formula	space group	system	measured	functional	remark	volume [Å³/atom]
Nb1 S2 Se2 W1	Pm	+1.5% strain applied along the [010] axis	-	PBE+D3(BJ)	-	19
Mn1 O1	P4₂/mmc	-	Mn1 O1 (Fm-3m): volume 10.98 Å³/atom (diffraction)	RPBE+U	not the ground state; doubtful	15
Ge2 Pb1 Si1	P3m1	-	-	MACE-MPA-0 (machine-learned potential)	-	27
CsCl-type CoSi	Pm-3m	+2.4% biaxial strain in the (111) plane	-	PBE	-	11
LaGaSc2O6	R3	-	-	PET-OMAD-S+D3(BJ) (machine-learned potential)	-	12
S1 Se1 Sn1	P6₃mc	-	-	PBE+D3(BJ)	-	23
YAlO₃ perovskite	-	-	YAlO3 (P63/mmc): volume 12.34 Å³/atom (diffraction)	MACE-MPA-0+D3(BJ) (machine-learned potential)	-	10
C1 Si7	Pm	-4.5% strain applied along the [100] axis	-	MACE-MPA-0 (machine-learned potential)	-	17
AlGaP2	P-4m2	-	-	GFN1-xTB (tight binding)	-	22
Cr1 O6 Re1 Sr2	Fm3̄m	-3.6% isotropic strain within the (111) plane	-	SevenNet-0 (machine-learned potential)	-	12
Ge1 Si2 Sn1	P4̄m2	+2% isotropic strain within the (001) plane	-	PET-MAD-S 1.6 (machine-learned potential)	-	25
rock-salt SnAs	-	-	-	r2SCAN	-	24
Sr3Fe2O5	Immm	-	-	PBE+U	-	15
Ba2 Mn1 Mo1 O6	Fm3̄m	+4.5% isotropic strain within the (001) plane	unstrained Ba2 Mn1 Mo1 O6 (Fm-3m): volume 13.62 Å³/atom (diffraction)	MACE-MPA-0+D3(BJ) (machine-learned potential)	-	15
Al2 Ba1 O6 Sn1	P4/mmm	-	-	MACE-MPA-0 (machine-learned potential)	-	11
Al1 Co6 P4	P6̄m2	-	-	PET-OMat-S (machine-learned potential)	-	11
Bi5 Sb1 Te6	P3m1	-	-	GFN1-xTB (tight binding)	-	30
Nb1 P1	I4₁md	-	-	LDA	-	16
4H-Au	P6₃/mmc	-	Au (Fm-3m): volume 16.96 Å³/atom (diffraction)	EAM (force field)	-	17
Co1 Cu4 Pt1	R3̄m	-	-	PBEsol	-	14
Nb1 Si2 Ta1	Pmm2	pressure: 2.5 GPa	-	MACE-MPA-0 (machine-learned potential)	-	15
O6 Pb2 Ti1 Zr1	Fm3̄m	-	-	PBE	-	13
Bi1 Cl12 Cs4 Nb1	P3̄m1	-	-	PBE	-	37
cubic LaGaO₃	-	-	LaGaO3 (Pnma): volume 11.78 Å³/atom (diffraction)	vdW-DF-cx	-	12
CoZnO2	R-3m	started as C2/m	-	LDA	-	9
Pb3 S1 Se3 Zn1	R3m	-	-	rev-vdW-DF2	-	33
Bi1 Sb3 Te6	R3m	-2.4% strain applied along the [11̄00] axis	-	PBE+D3	-	33
Mg3Cd5Te8	Amm2	Amm2 order with 54% unlike pairs	-	PBE	-	36
Al6 Ni3 Pt1 Rh2	Pmm2	+3% isotropic strain within the (100) plane	-	PBEsol	-	13
CaMg4Hf	P-6m2	-	-	PBE	-	25
Al1 Ga1 In2 O6	Cm	-3% isotropic strain within the (100) plane	-	SevenNet-0 (machine-learned potential)	-	12
SnSi3O8	Immm	-3% biaxial strain in the (001) plane	-	PBE	-	9